We ran TM on the neutral Ca_i defect in CaZnAsH (space group R-3m, no. 166) (cell size N_atoms = 56) and found that its maximum atom-resolved spin moment is 0.001 μB.
We ran PBEsol on a (0 0 1)-oriented surface of sodium rhenate(VII) (space group I41/a, no. 88) (5.8 Å thick layer) and found that its surface energy per unit area is 0.2 J/m².
In the lab, SrMn2Ge2 (I4/mmm) shows a Debye temperature of 346 K (polycrystal, calorimetric, linear Cp/T vs T^2 fit below 4 K). We ran r²SCAN on SrMn2Ge2 (space group Fmmm) and found that its polycrystalline P-wave velocity is 4.696 km s⁻¹, its polycrystalline transverse sound velocity is 2.902 km s⁻¹ and its Debye temperature derived from elastic moduli is 345.9 K.
We ran HSE06 on the neutral Sc_Zn defect in ScCoPdZn (space group F-43m, no. 216) (vs. pure elements, 32 atoms/cell) (remark: doubtful: it includes the strain energy of another functional's geometry) and found that its defect formation enthalpy ΔH_f is 0.2 eV.
When a free-standing 2D crystal of NbTeI3 (space group P2/c, no. 13) (2-layer) is calculated with r2SCAN+D3(BJ), the energy of cleavage is 0.3 J/m².
When the Cl_I defect (site 1 of 2) in a sheet of zirconium(II) iodide (1 of 24 replaced) is calculated with HSE06, the electron affinity is 3.6 eV.
We ran PET-MAD-S 1.6+D3(BJ) (machine-learned potential) on Fr2ScAgCl6 (space group Fm-3m) (remark: without LO-TO splitting) and found that its maximum zone-center phonon frequency (no LO-TO splitting) is 283 cm⁻¹.
We ran BEEF-vdW on a thin film exposing the (110) face of Au2AgZn (roughly 10 angstroms thick) and found that its calculated energy band gap is 0.0 eV.
We ran PBEsol+D3 on the (11-20) surface of CsBrF6 (space group R-3m) (14.4 Å film) and found that its valence band maximum below the vacuum level is 7.8 eV.
We ran LDA on Al2NP (space group Pmc21) and found that its direction-averaged hole mass m_h (harmonic mean) is 0.440 m₀.
When YLuH2O2S2 (space group Pm, no. 6) is calculated with LAK (remark: doubtful: it includes the strain energy of another functional's geometry), the excess enthalpy over a mechanical mixture of P21/m YHOS and P21/m LuHOS is 1.998 meV atom⁻¹.
When a (0 1 0)-oriented surface of MgLa2PtO6 (space group P21/c, no. 14) (11.3 Å thick layer) is calculated with HSE06, the valence band maximum below the vacuum level is 6.1 eV.
We ran DD-r2SCANH on the Fe_Ga defect (site 3 of 8) in ordered GaAs0.875Sb0.125 (space group Pm, no. 6) (1 of 16 replaced) and found that its net spin magnetisation per cell is 3 μB and its maximum atom-resolved spin moment is 3.279 μB.
We ran SCAN0 on a neutral Cd-on-Po antisite in CdPo (space group F-43m) (32-atom cell) and found that its maximum atom-resolved spin moment is 0.000 μB.
We ran r²SCAN on Na2TlPS4 (space group I-42m) and found that its E_f is -0.9 eV per atom.
We ran SevenNet-0 (machine-learned potential) on HfTi5Ga6 (space group Immm, no. 71) and found that its lowest optical phonon frequency at Γ (imaginary shown as negative) is 82.65 cm⁻¹.
When Ga2GeO5 (space group Cmcm, no. 63) is calculated with SevenNet-l3i5 (machine-learned potential), the atomic volume is 11 Å^3/atom.
When the Pt_Ag defect (site 4 of 4) in Ag4HgGe2S7 (space group Cc, no. 9) (1 of 8 replaced) is calculated with HSE06, the calculated largest eigenvalue gap in the neighborhood of the Fermi level is 0.921 eV, the calculated HOMO-LUMO energy gap ΔE_HL is 0.921 eV, the net spin magnetisation per cell is 1 μB and the maximum atom-resolved spin moment is 0.505 μB.
We ran r2SCAN+D3(BJ) on the Si_In defect (site 2 of 5) in In5GaSe6 (space group P3m1, no. 156) (1 of 20 replaced) and found that its substitution energy is 2.0 eV.
We ran HSE06 on the (001) surface of Ag2SeO4 (space group Fddd) (9.4 Å film) and found that its electron affinity is 4.8 eV.
When VCrFe10Pd4 (space group Cmmm, no. 65) is calculated with PET-OMat-S (machine-learned potential) (remark: doubtful: it relaxed to a cell whose proportions differ from the given one's by over 8%), the polycrystalline transverse sound velocity is 1.772 km s⁻¹ and the Debye temperature derived from elastic moduli is 255.7 K.
When the (110) surface of MgNb2Ir3 (space group P4/mmm) (4.1 Å film) is calculated with r²SCAN, the mean nearest-neighbour (NN) spacing is 2.634 Å, the separation of the film's two opposite outermost atomic planes is 2.342 Å and the shortest interatomic distance d_min is 2.535 Å.
When the Sn_Al defect in yttrium monoaluminate perovskite (1 of 8 replaced) is calculated with optB88-vdW, the net spin magnetisation per cell is 1 μB and the maximum atom-resolved spin moment is 0.331 μB.
We ran PET-MAD-S 1.6 (machine-learned potential) on Sc4Zr5 (space group I4/mmm, no. 139) and found that its E_f is 0.1 eV per atom.